monoclinic BiSbSTe₂ in Cm, uniaxially strained by -2% along [010] by PET-OMAD-S+D3(BJ) (machine-learned potential) → volume 27.8 Å^3/atom
cubic TiNbMoCu in F4̄3m by r2SCAN → volume 15.5 Å^3/atom
tetragonal TaMo₇ in P4/mmm by r2SCAN+D3(BJ)+SOC → volume 15.7 Å^3/atom
tetragonal NbMo₄Pt₂Cu in P4̄m2 by HSE06 → volume 15.2 Å^3/atom
orthorhombic ordered BeTe₀.₇₅Se₀.₂₅ in Amm2 by SCAN+rVV10 → volume 22.0 Å^3/atom
rhombohedral ScTiP₂ in R3̄m by HSE06 → volume 16.7 Å^3/atom
MnP-type NiGe, uniaxially strained by -1% along [001] by PET-OMAD-S (machine-learned potential) → volume 13.1 Å^3/atom; vs experimental value: unstrained NiGe (Pnma): volume 13.40 Å³/atom (diffraction)
trigonal Hf₂ZrS₃Se₃ in P3m1, P = 2 GPa by r2SCAN+D3(BJ) → volume 22.7 Å^3/atom